Computed values

PET-OMAD-S (machine-learned potential) run on ordered NbAs0.75P0.25(010) [Cm], 8.5 Å slab finished: surface energy = 2.45 J/m^2
r2SCAN meta-GGA run on Pd4GeSi [P-6] finished: density of states N(E) averaged over approximately EF ± 0.4 eV = 0.209 states/eV per atom
MACE-MPA-0 (machine-learned potential) run on BaPb2Ti3O9 [P3m1] finished: cell volume per atom = 13.1 Å³/atom
GGA-PBE run on Cs2PdHgI6 [I4/mmm], Hg_Pd⁰ defect, 40-atom simulation cell finished: computed widest band gap in the vicinity of the Fermi level = 0.410 eV, computed energy of the lowest unoccupied state relative to the highest occupied state = 0.410 eV
GGA-PBE run on TiRuIr2O8 [Cmm2], N_i⁰ defect, 24-atom cell, μi = μi(pure element) finished: formation energy E_f = 3.93 eV
GGA-PBE run on FeB-type TiSi [Pnma], (010) surface, 10.9 Å film finished: density of states N(E) averaged over approximately EF ± 0.2 eV = 0.558 states/eV per atom
PBE+D3(BJ) run on LiPO2H2 [C2/m] finished: lattice constant a = 9.433 Å, unit cell dimension b = 5.257 Å, c lattice constant = 6.215 Å, mass per unit volume = 1.650 g cm⁻³, mean nearest-neighbour (NN) spacing = 1.537 Å, ∠(a, c) of the conventional cell = 110.0 °; vs experiment: a = 9.356, b = 5.311, c = 6.543 Å (293 K, on the paper's own axes)
DFT-LDA run on VMoN2(10-10) [P-3m1], 4.8 Å slab finished: vacuum work function = 4.94 eV
r2SCAN meta-GGA run on manganese disulphide(001) [Pa-3], 10.9 Å slab finished: density of states N(E) averaged over approximately EF ± 0.2 eV = 0.238 states/eV per atom, degree of spin polarisation around EF = -84.11 %, maximum local spin moment = 3.219 μB
GGA-PBEsol run on AlCu [P-1], Ag_Cu defect (site 1 of 3), 6.67% Ag substitution finished: density of states N(E) averaged over approximately EF ± 0.4 eV = 0.197 states/eV per atom
vdW-DF-cx run on pyrite-type palladium diselenide, Se_i⁰ defect, Pd-rich limit, 24-atom supercell (remark: doubtful: it includes the strain energy of another functional's geometry) finished: formation energy E_f = 3.34 eV
GGA-PBEsol run on SrCd [Pm-3m], K substituting for Sr, 1 in 16 finished: substitution energy = 1.03 eV